Simulation summary

Within HSEsol, Li2BiVO6 [P4/m] (on the lattice of Li2BiNbO6) is found to have a theoretical band gap of 0.0 eV.

Experimentally, Rb2TeCl6 (Fm-3m) has an optical gap of 2.38 eV (300 K, diffuse reflectance). rubidium hexachlorotellurate (Rb2TeCl6) [Fm-3m] was studied in HSE06@PBE, where its theoretical band gap equals 3.1 eV.

Within HSE, a two-dimensional structure of SnGeSe2 (+1.6% uniaxial strain in its plane, at right angles to a shortest lattice vector) (remark: doubtful: the k-points may have missed a band edge, or a crossing of bands) is found to have a theoretical band gap of 1.2 eV.

When SiO2 (P42/mnm) is measured, the optical gap is 8.75 eV (single crystal, 290 K, optical absorption threshold). stishovite (silica) was studied in PW91, where its theoretical band gap equals 4.8 eV.

As measured, GaN (P63mc) has a band gap of 3.4 eV (wurtzite, optical). Within r²SCAN, wurtzite GaN [P63mc] is found to have a theoretical band gap of 2.1 eV.

SnZrGe2Si2N8 [Pm] (+3% biaxial strain in the (010) plane) was studied in r²SCAN, where its theoretical band gap equals 1.7 eV.

Within DFT-LDA, Be2BiCl [P3m1] is found to have a theoretical band gap of 0.0 eV.

BaSrZrTiO6 [I-4] was studied in LAK, where its theoretical band gap equals 3.2 eV.